Calculated properties

* scandium barium niobium oxide (ScBa2NbO6) [No. 38]: DFT (PBE) volume per atom 14.6 A^3/atom
* strontium lead zirconium oxide (SrPbZr2O6) [No. 123]: r2SCAN meta-GGA volume per atom 14.3 A^3/atom
* CsAlSTe [No. 25]: r2SCAN meta-GGA volume per atom 35.7 A^3/atom
* lanthanum manganese aluminum carbide (La3Mn3Al2C2) [No. 115], at 12 GPa: MACE-MPA-0 (machine-learned potential) volume per atom 17.1 A^3/atom
* ε-FeSi: DFT (PBEsol) volume per atom 10.8 A^3/atom
* magnesium zinc oxide (MgZnO2) [No. 26]: DFT-LDA volume per atom 11.5 A^3/atom
* cobalt copper cadmium nitride (Co3Cu3Cd2N2) [No. 115], biaxial ε_∥ = +0.8%, (001) plane: PET-OMat-S (machine-learned potential) volume per atom 12.0 A^3/atom
* Hf2SSe3 [No. 156], ε_[11-20] = -1.2%, uniaxial: PBE+D3(BJ) volume per atom 23.4 A^3/atom
* BaSrTi2O6 [P4/mmm]: DFT (PBE) volume per atom 12.7 A^3/atom
* MgCdSn2O6 [R3], +0.5% biaxial strain in the (0001) plane: DFT (PBEsol) volume per atom 12.2 A^3/atom
* aluminum oxide (Al3O4) [No. 74], at 3 GPa: DFT (PBE) volume per atom 9.7 A^3/atom
* LiSbSe2 [No. 8]: r2SCAN meta-GGA volume per atom 24.3 A^3/atom
* zirconium titanium oxide (Zr3Ti2O10) [No. 139], at 3 GPa: DFT (PBE) volume per atom 10.4 A^3/atom
* PbSi2N4 [No. 9]: GFN1-xTB (tight binding) volume per atom 12.4 A^3/atom
* Tl-Ga-Bi compound TlGaBi2 [No. 123], ε_[100] = +1.6%, uniaxial: LAK volume per atom 33.4 A^3/atom
* fcc Au: PBE+D3 volume per atom 17.2 A^3/atom [measured: volume = 16.88 Å³/atom (293 K, diffraction)]
* zinc antimonide (ZnSb2) [No. 205]: DFT (PBEsol) volume per atom 23.9 A^3/atom
* InBNP [No. 187]: r2SCAN+rVV10 volume per atom 17.4 A^3/atom
* Al2NP [No. 187]: MACE-MPA-0+D3(BJ) (machine-learned potential) volume per atom 15.7 A^3/atom
* zinc-blende AlP: GFN1-xTB (tight binding) volume per atom 21.5 A^3/atom
* 2H-ScCuO2, biaxial ε_∥ = -2.4%, (10-10) plane: r2SCAN meta-GGA volume per atom 12.4 A^3/atom [measured: unstrained ScCuO2 (P63/mmc): volume = 12.77 Å³/atom (100 K, diffraction)]
* InBa2NbO6 [P4/mmm]: SevenNet-0 (machine-learned potential) volume per atom 15.0 A^3/atom
* cadmium mercury zinc telluride (CdHgZnTe3) [No. 156], ε_[11-20] = -0.8%, uniaxial: Stillinger-Weber (force field) volume per atom 31.8 A^3/atom
* tungsten tin selenide (WSnSe4) [No. 31]: rev-vdW-DF2 volume per atom 24.6 A^3/atom